When barium iridium bromide (BaIrBr6) [No. 166] is calculated with GGA-PBEsol, the calculated bandgap is 0.00 eV.
When calcium barium titanium oxide (CaBaTi2O6) [No. 38] is calculated with DFT-LDA, the calculated bandgap is 2.04 eV.
When Mg2CdZnTe3Se [No. 25] is calculated with PBEsol+U, the calculated bandgap is 1.12 eV.
When cesium bromide (CsBr) [No. 194] is calculated with HSE, the calculated bandgap is 5.39 eV. In the lab, CsBr (Pm-3m) shows a band gap of 7.3 eV.
We ran r2SCAN-L on B1 ZnS and found that its calculated bandgap is 0.00 eV. Experiment gives ZnS (cubic, F-43m) a band gap of 3.68 eV (298 K).
We ran HSE12s on zirconium titanium vanadium oxide (Zr2Ti3VO2) [No. 44] (-1.2% axial strain in the [010] direction) and found that its calculated bandgap is 0.00 eV.
We ran PBE0 on hafnium tin selenide (Hf5SnSe12) [No. 22] (remark: doubtful) and found that its calculated bandgap is 1.49 eV.
When YAl3Si2O10 [No. 34] is calculated with r2SCAN0, the calculated bandgap is 7.55 eV.